Calculated properties

cobalt sulfate [#63], alternating spin-up and spin-down (001) planes; PBE; V/N 12 Å³ per atom; vs experimental value: CoSO4 (Pnma): volume = 11.45 Å³/atom (diffraction)
Ga-Li compound Ga3Li [#221], -1.6% equibiaxial strain in (111); PBE; V/N 17 Å³ per atom
alpha-calcium, at 4 GPa; PET-OMAD-S (machine-learned potential); V/N 34 Å³ per atom; vs experimental value: Ca (Fm-3m) at ambient pressure: volume = 43.63 Å³/atom (299 K, diffraction)
ordered Ga0.5Al0.5P0.5Sb0.5 [#25]; PBEsol; V/N 24 Å³ per atom
Ti6GaAlC2 [P4/mmm]; PET-OMat-S (machine-learned potential); V/N 15 Å³ per atom
Cu-In compound CuIn [#221]; r2SCAN; V/N 17 Å³ per atom
scandium indium oxide ScInO3 [#155], +2% equibiaxial strain in (0001); SevenNet-0 (machine-learned potential); V/N 13 Å³ per atom
TiCuAl4 [Amm2], +0.5% biaxial strain in the (001) plane; CHGNet 0.3.0 (machine-learned potential); V/N 15 Å³ per atom
Ti-W-Cu compound TiWCu2 [#25]; EAM (force field) (remark: doubtful: it relaxed to a cell whose proportions differ from the given one's by over 8%); V/N 15 Å³ per atom
ordered Fe2As0.5P0.5 [#99], -1.2% equibiaxial strain in (001); SevenNet-0 (machine-learned potential); V/N 12 Å³ per atom
Sb2Te3 [R-3m]; PET-MAD-S 1.6+D3(BJ) (machine-learned potential); V/N 33 Å³ per atom; vs experimental value: volume = 31.97 Å³/atom (302 K, diffraction)
Ca5As3H [#193], -2% equibiaxial strain in (0001); MACE-MPA-0+D3(BJ) (machine-learned potential); V/N 22 Å³ per atom
orthorhombic silicon diselenide; r2SCAN+rVV10; V/N 28 Å³ per atom; vs experimental value: volume = 28.28 Å³/atom (diffraction)
β-molybdenum disilicide [#180]; PBEsol; V/N 13 Å³ per atom; vs experimental value: MoSi2 (I4/mmm): volume = 13.42 Å³/atom (diffraction)
Mg2CuGeO4 [#8], -0.75% axial strain in the [001] direction; optB88-vdW; V/N 11 Å³ per atom
TiTaSiGe [#47]; PBEsol; V/N 16 Å³ per atom